Calculated properties

With DFT-PBE, we obtain for 3C-silicon carbide (F-43m) ((001) plane strained biaxially by +0.5%) a computed lowest direct band-gap energy E_dir of 4.509 eV. Measurements on unstrained SiC (3C, F-43m) find a smallest direct gap of 6.0 eV (298 K).
Calculations on tetragonal BaTiO3 (P4mm) (+1% biaxial strain in the (100) plane) with WC yield a computed lowest direct band-gap energy E_dir of 2.202 eV. As measured, unstrained BaTiO3 (P4mm) has a smallest direct gap of 3.05 eV (298 K, optical absorption).
Calculations on ordered Ga0.25Al0.75N (P3m1) ((0001) plane strained biaxially by -1.5%) with GW (G0W0@PBE) yield a computed lowest direct band-gap energy E_dir of 4.888 eV. Experimentally, Ga0.25Al0.75N (alloy, wurtzite, P63mc) has a band gap of 5.25 eV (film, 300 K, deep-UV photoluminescence).
With HSEsol, we obtain for NaAlTe2 (I4/mcm) a computed lowest direct band-gap energy E_dir of 1.957 eV.
With r2SCAN+D3(BJ), we obtain for cubic aluminum arsenide ([111] axis strained uniaxially by -0.75%) a computed lowest direct band-gap energy E_dir of 2.604 eV. Experimentally, unstrained AlAs (cubic, F-43m) has a smallest direct gap of 2.95 eV.
Calculations on double perovskite Na2LiAlH6 ([110] axis strained uniaxially by -1%) with HSE06@PBE yield a computed lowest direct band-gap energy E_dir of 3.867 eV.
Calculations on Li2N2S3O3 (C2) with DFT (LDA) yield a computed lowest direct band-gap energy E_dir of 0.944 eV.
Calculations on Na4Zn4AsP3 (P-43m) with DFT-PBE yield a computed lowest direct band-gap energy E_dir of 0.288 eV.
With GW (G0W0@PBE), we obtain for MgZnO2 (P-4m2) a computed lowest direct band-gap energy E_dir of 3.496 eV. In experiments on MgZnO2 (alloy, P63mc), the band gap is 4.5 eV (film).
Calculations on alpha-titanium nitride bromide (Pmmn) ((001) plane strained biaxially by +1.5%) with r2SCAN+rVV10 yield a computed lowest direct band-gap energy E_dir of 0.859 eV.
Calculations on NiAs-type barium monoxide (P6_3/mmc) with HSE06@PBE yield a computed lowest direct band-gap energy E_dir of 3.971 eV. As measured, BaO (NaCl type, Fm-3m) has a smallest direct gap of 3.98 eV (single crystal, 2 K, direct gap at X point).
Calculations on copper indium diselenide (CuInSe2) (P-4m2) ([001] axis strained uniaxially by +1%) with DFT-HSE06 yield a computed lowest direct band-gap energy E_dir of 0.585 eV. Measurements on unstrained CuInSe2 (chalcopyrite, I-42d) find a band gap of 1.04 eV.
Calculations on ordered GaP0.25As0.75 (P-4m2) with AM05 yield a computed lowest direct band-gap energy E_dir of 0.738 eV. In the lab, GaP0.25As0.75 (alloy, F-43m) shows a band gap of 1.72 eV (film, photoluminescence).
With PBEsol+SOC, we obtain for ScBN2 (P3m1) a computed lowest direct band-gap energy E_dir of 2.354 eV.
Calculations on a sheet of AlSe (-0.75% uniaxial strain along a shortest lattice vector) with DFT-PBEsol yield a computed lowest direct band-gap energy E_dir of 2.712 eV.
Calculations on a freestanding sheet of germanium monoselenide (GeSe) (in-plane εxx = εyy = +3%) with DFT-HSE06 yield a computed lowest direct band-gap energy E_dir of 1.798 eV.
Calculations on InGa3Se3S (P3m1) with r2SCAN+D4 yield a computed lowest direct band-gap energy E_dir of 1.111 eV.
With DFT-PBEsol, we obtain for AlBiO4 (P3_221) (remark: doubtful) a computed lowest direct band-gap energy E_dir of 1.233 eV.
Calculations on scheelite zirconium germanate with HSE06@PBE yield a computed lowest direct band-gap energy E_dir of 5.839 eV.
With GLLB-SC, we obtain for sodium metasilicate (Na2SiO3) (Cmc2_1) ((010) plane strained biaxially by -2.4%) a computed lowest direct band-gap energy E_dir of 8.310 eV.
Calculations on CuAl5S8 (F-43m) with PBE0 yield a computed lowest direct band-gap energy E_dir of 3.276 eV.
Calculations on cubic cesium tin tribromide (Pm-3m) with PBEsol0 yield a computed lowest direct band-gap energy E_dir of 1.952 eV.
Calculations on chromic oxide (Cr2O3) (R-3c) with DFT-PBE yield a computed lowest direct band-gap energy E_dir of 1.617 eV. Measurements on Cr2O3 (corundum, R-3c) find a smallest direct gap of 3.2 eV (film, 300 K, UV-Vis-IR absorption).
Calculations on ordered Ge0.5Si0.5O2 (Cmmm) ((100) plane strained biaxially by +1%, remaining dimensions unchanged) with WC yield a computed lowest direct band-gap energy E_dir of 2.322 eV.
With DFT-r2SCAN, we obtain for SrC2N2Se2 (C2/c) (in the unit cell of SrC2N2S2) a computed lowest direct band-gap energy E_dir of 3.751 eV.
Calculations on a sheet of BiSbSe2Te with DFT (LDA) yield a computed lowest direct band-gap energy E_dir of 1.179 eV.
Calculations on Na2CaOF2 (P4/mmm) ((001) plane strained biaxially by +1%) with HSE06@PBE yield a computed lowest direct band-gap energy E_dir of 3.758 eV.
With PBE0@PBE, we obtain for Hf2SnSiO8 (I-4m2) ((100) plane strained biaxially by +4.5%) a computed lowest direct band-gap energy E_dir of 5.383 eV.
Calculations on lanthanum aluminum oxide (LaAlO3) (I4/mcm) (sheared by +4.5% between the [110] and [001] axes) with PBE0@PBE yield a computed lowest direct band-gap energy E_dir of 6.104 eV. Experiment gives unstrained LaAlO3 (rhombohedral perovskite, R-3c) a band gap of 5.5 eV (single crystal, 300 K, VUV optical absorption).
With GW (G0W0@PBE), we obtain for cubic cesium lead trichloride (Pm-3m) a computed lowest direct band-gap energy E_dir of 3.141 eV.
With PBE0, we obtain for Al2ScInN4 (P2/m) (+2.4% uniaxial strain along [001]) a computed lowest direct band-gap energy E_dir of 3.840 eV.
Calculations on Mg2Cd3STe4 (Cm) (-2.4% [010] uniaxial strain, lateral dimensions fixed) with DFT-PBE yield a computed lowest direct band-gap energy E_dir of 1.081 eV.